KNaO (P4/nmm): theory against experiment

Lattice constant c. Experiment gives 6.214 Å (powder and single-crystal diffraction). Calculations give 6.175 Å with DFT (r2SCAN) and 6.22 Å with hybrid DFT (HSE06).

Lattice constant a. Experiment gives 4.002 Å (powder and single-crystal diffraction). Calculations give 3.989 Å with hybrid DFT (HSE06) and 3.966 Å with DFT (r2SCAN).